Crystal	Symmetry	Functional	Result	experiment
LaMo6Se4S4	P1	r²SCAN	resistivity–mean free path product along the worst axis 102 ×10⁻¹⁶ Ω m²	-
ZnNa2Si3O8	P21, No. 4	r²SCAN	band gap pressure coefficient 62.3 meV/GPa; theoretical hydrostatic deformation potential of the gap (dE_g/dlnV) -3.13 eV; theoretical aV (lowest direct gap) -3.13 eV; bulk modulus of elasticity 50.2 GPa	-
AgN3O4	Pbca	r²SCAN	energy separation between the two highest valence bands 0.00 eV	-
CuLaAs2	Fmm2, No. 42	r²SCAN	formation energy per atom -0.99 eV per atom	-
BaLa2Se4	Pnma	r²SCAN + SOC	spin splitting ΔEVB 0.00 meV; valence-band spin-splitting coefficient α 0.00 eV Å; magnitude of the conduction-band spin splitting 0.00 meV; conduction-band spin-splitting coefficient α 0.00 eV Å	-
ScCs3Cl6	C2/c, No. 15	r²SCAN+rVV10	average volume per atom 32.7 A^3/atom	ScCs3Cl6 (Fm-3m): volume 34.44 Å³/atom (293 K, diffraction)
Sc6SbSe2S3	C2/m, No. 12	r²SCAN	Sc 3d PDOS per atom integrated over occupied states 2.0; occupied Sc 3d band center relative to the Fermi level -3.23 eV; Sb 5s PDOS per atom integrated over occupied states 1.6; occupied Sb 5s band center relative to the Fermi level -10.08 eV; Sb 5p PDOS per atom integrated over occupied states 4.0; occupied Sb 5p band center relative to the Fermi level -2.96 eV	-
GaZn3	P21/m, No. 11	r²SCAN	ε2^inter(3 eV) 15; ε2^inter(5 eV) 2.1	-
EuCr2P4O14	P-1, No. 2	r²SCAN+U	formation energy per atom -2.64 eV per atom	-
Am4Cm6O19	Cm	r²SCAN	resistivity–mean free path product along the worst axis 217 ×10⁻¹⁶ Ω m²; spin polarization of the current 100 %	-
ScPSe3S	P-1, No. 2	r²SCAN+rVV10	Vzz at the Sc nucleus -1.82 ×10²¹ V/m²; Sc quadrupolar asymmetry parameter ηQ 0.78; absolute value of the nuclear quadrupole coupling constant of scandium 9.68 MHz; frequency of the uppermost Sc NQR line 1.94 MHz; Vzz at the P nucleus -1.24 ×10²¹ V/m²; P quadrupolar asymmetry parameter ηQ 0.32	-
UInCl4	C2/c, No. 15	HSE06	theoretical E_gap 2.82 eV	-
C4H12Cl2PdS2	P21/c	r²SCAN+rVV10	formation energy per atom -0.30 eV per atom	-
GaNi12As3	P4/mmm, No. 123	r²SCAN	N_3d(EF) of Ni in states/(eV·Ni atom) 0.66; N_4s(EF) of Ga in states/(eV·Ga atom) 0.015; N_4p(EF) of Ga in states/(eV·Ga atom) 0.11; N_4s(EF) of As in states/(eV·As atom) 0.033; N_4p(EF) of As in states/(eV·As atom) 0.42	-
V5Tl3O14	P31m, No. 157	r²SCAN	CBM effective mass 2.20 m_e	-
Fr3Sb	P63/mmc, No. 194	r²SCAN+rVV10	N_5s(EF) of Sb in states/(eV·Sb atom) 0.00; N_5p(EF) of Sb in states/(eV·Sb atom) 0.24	-
pyrite-type RhO2	-	r²SCAN	m(Rh) 0.34 μB; m(O) 0.19 μB	-
Ag2ScGaSe4	I-4	r²SCAN+rVV10	Bader partial charge averaged over Ag sites 0.34 e; Bader partial charge averaged over Sc sites 1.76 e; Bader partial charge averaged over Ga sites 1.11 e; Bader partial charge averaged over Se sites -0.89 e	-
Sr6RhAu3	P21/c	r²SCAN	minimum Sr–Rh interatomic distance 2.89 Å; minimum Sr–Au interatomic distance 3.07 Å	-
Zn2Ag4Y	I4/mmm, No. 139	r²SCAN	ε2^inter(0.5 eV) 101; ε2^inter(0.75 eV) 40; ε2^inter(1 eV) 36; ε2^inter(1.25 eV) 28; ε2^inter(1.5 eV) 18; ε2^inter(2 eV) 13	-
Ga3LaCaOS6	P21, No. 4	r²SCAN	minimum Ga–O interatomic distance 1.88 Å; minimum Ga–S interatomic distance 2.20 Å; minimum La–O interatomic distance 2.50 Å; minimum Ca–O interatomic distance 2.70 Å	-
Cs2HgZn2Cl6	P-1	r²SCAN+rVV10	Cs 5p PDOS per atom integrated over occupied states 6.0; normalized first moment of the occupied Cs 5p projected density of states about the VBM -6.82 eV; Hg 5d PDOS per atom integrated over occupied states 10; normalized first moment of the occupied Hg 5d projected density of states about the VBM -3.89 eV; Zn 3d PDOS per atom integrated over occupied states 10; normalized first moment of the occupied Zn 3d projected density of states about the VBM -5.65 eV	-
Bi2Ca4S	I4/mmm, No. 139	r²SCAN+rVV10	absolute value of the nuclear quadrupole coupling constant of sulfur 7.04 MHz; frequency of the uppermost S NQR line 3.52 MHz	-
CsRbSiTe3	C2/m	r²SCAN+rVV10	average atomic basin volume of cesium from Bader analysis 41.7 Å3; average atomic basin volume of rubidium from Bader analysis 30.9 Å3; average atomic basin volume of silicon from Bader analysis 16.3 Å3; average atomic basin volume of tellurium from Bader analysis 54.1 Å3	-